Ni3AgN [Pm-3m] / DFT (PBEsol) / volume 10.7 Å³ per atom
ordered GaTe0.25Se0.75 [P3m1], uniaxial strain ∥ [11-20]: -1.2% / vdW-DF-cx / volume 26.5 Å³ per atom
TaMoSTe3 [P3m1] / rev-vdW-DF2 / volume 24.2 Å³ per atom
La2Si2O7 [P2_1/m], ε_biax = +1% in the (001) plane / DFT (PBEsol) / volume 14.8 Å³ per atom [observed: unstrained La2Si2O7 (P-1): volume 13.17 Å³/atom (diffraction)]